Computed values

Calculations on In3Ni2 (P-3m1, trigonal) with r2SCAN meta-GGA yield an average volume per atom of 17.6 Å^3/atom. As measured, it has a volume of 17.65 Å³/atom (diffraction).
With r²SCAN+rVV10, we obtain for S4SnTm2 (Fd-3m, cubic) an average volume per atom of 26.2 Å^3/atom.
Calculations on AlIrSi (Pbca, orthorhombic) with r2SCAN meta-GGA yield an average volume per atom of 14.9 Å^3/atom.
With r2SCAN meta-GGA, we obtain for Re5RuN2 (Pmm2) an average volume per atom of 12.1 Å^3/atom.
Calculations on Er2Pt2O7 (Fd-3m) with r2SCAN meta-GGA yield an average volume per atom of 11.8 Å^3/atom.
With optB86b-vdW, we obtain for I4La4SSe (R-3m, rhombohedral) an average volume per atom of 34.4 Å^3/atom.
Calculations on GaAlTe2 (R3m) with HSE06+D3 yield an average volume per atom of 28.9 Å^3/atom.
With r²SCAN+rVV10, we obtain for half-Heusler ZrNiGe (F-43m) an average volume per atom of 16.6 Å^3/atom.